According to PBEsol, HfV2C2 (R-3m) (-1.5% uniaxial strain along [11-20]) has a calculated electronic band gap of 0.00 eV.
At the HSE06 level, MgC2 (P42/mnm) shows a calculated electronic band gap of 3.79 eV.
According to PBEsol, Ca2MgPt4Ge3 (P-4m2, no. 115) (-3% biaxial (110) strain at constant perpendicular cell length) has a calculated electronic band gap of 0.00 eV.
In experiments on CuAlTe2 (I-42d), the band gap is 2.06 eV. At the B1WC level, CuAlTe2 (Pmn21, no. 31) (remark: doubtful) shows a calculated electronic band gap of 1.07 eV.